Computed values

We ran r²SCAN on the cesium iron gallium sulfide Cs₂FeGaS₄ [C2] ((001)-plane biaxial strain: -3%) and found that its maximum site-projected spin moment is 3.618 μ_B. We ran PBE+U on the cesium potassium vanadium fluoride CsK₃V₂F₁₂ [P4̄m2] and found that its volume per atom is 18.1 Å³/atom. When cubic perovskite potassium zinc fluoride [Pm3̄m] (uniaxial [001] strain of -1.6%) is calculated with r²SCAN, the E_strain is 1.275 meV per atom and the uniaxial stress (+ tensile, − compressive) is -1.974 GPa. When copper(II) selenide (CuSe) [P6₃mc] is calculated with rev-vdW-DF2, the volume per atom is 20.4 Å³/atom. As measured, CuSe (P63/mmc) has a volume of 19.31 Å³/atom (diffraction). When RbAu3NI [P3m1] is calculated with PBEsol, the volume per atom is 28.3 Å³/atom. We ran SevenNet-l3i5 (machine-learned potential) on the titanium tungsten oxide TiWO₄ [Pc] and found that its lowest ω_opt(Γ) (< 0 if imaginary) is 104.7 cm^-1. We ran PBEsol on a sheet of tin monosulfide (SnS) (+0.75% in-plane biaxial strain) (remark: doubtful) and found that its electron effective mass m* is 0.16 m₀. We ran GW (G0W0 from PBE) on the sodium calcium indium phosphide NaCaIn₃P₄ [P4̄3m] and found that its computed energy gap is 0.81 eV. When Ca₂Mg₄PBi₃ [Cm] is calculated with LDA, the E_f is -0.68 eV per atom. When the zinc indium sulfide Zn₃In₂S₆ [P3m1] is calculated with PBE0, the computed min. direct gap is 1.533 eV. Measurements on it find a band gap of 2.8 eV (optical absorption). When intermetallic NiCuAl₂ [P4/mmm] ((100) biaxial strain, ε_∥ = +1%, ε_⊥ = 0) is calculated with MACE-MPA-0 (machine-learned potential) (remark: without LO-TO splitting), the highest optical phonon frequency at Γ is 309 cm^-1. We ran HSE06 on wurtzite zinc selenide and found that its computed energy gap is 2.49 eV. When it is measured, the band gap is 2.83 eV (wurtzite, 300 K, direct). When Sc3RuC4 [Immm] is calculated with PBE, the electronic DOS in a window of about ±0.2 eV centered on the Fermi energy is 0.363 states/eV per atom. When AuBiSSe [R3m] is calculated with r²SCAN, the electronic DOS in a window of about ±0.2 eV centered on the Fermi energy is 0.148 states/eV per atom. We ran WC on ZnHgSeTe [P3m1] and found that its volume per atom is 27.9 Å³/atom. When SrCrSi3O9 [Cc] is calculated with PBE+U, the maximum site-projected spin moment is 2.110 μ_B. When titanium dioxide-II [Pbcn] ((001)-plane biaxial strain: -1.5%) is calculated with PBEsol, the volume per atom is 10.0 Å³/atom. When unstrained TiO2 (P42/mnm) is measured, the volume is 10.41 Å³/atom (diffraction). When antiperovskite Mn3GaC [Pm-3m] (no spin) is calculated with PBEsol, the volume per atom is 10.4 Å³/atom. In the lab, Mn3GaC (Pm-3m) shows a volume of 11.83 Å³/atom (diffraction). When NiAs-type iron(II) sulfide [P6₃/mmc] (lattice fixed to that of FeSe) is calculated with PBE (remark: without LO-TO splitting), the highest optical phonon frequency at Γ is 198 cm^-1. When rhodochrosite (manganese carbonate) [R3̄c] (uniaxial [112̄0] strain of +1%) is calculated with PBEsol, the ⟨ε_⊥⟩ is -0.361 %. When a sheet of MoSSe is calculated with r²SCAN (remark: doubtful), the ionisation energy is 6.20 eV. We ran PET-MAD-S 1.6 (machine-learned potential) on Al₂AsBi [P3m1] and found that its lowest ω_opt(Γ) (< 0 if imaginary) is 57.16 cm^-1. We ran MACE-MPA-0+D3(BJ) (machine-learned potential) on ice VIII (H2O) [I41/amd] and found that its volume per atom is 6.7 Å³/atom. As measured, it has a volume of 6.20 Å³/atom (diffraction). When the indium gallium aluminum phosphide InGaAlP₃ [P3m1] ((112̄0)-plane biaxial strain: +0.75%) is calculated with PET-OMAD-S (machine-learned potential), the volume per atom is 22.1 Å³/atom.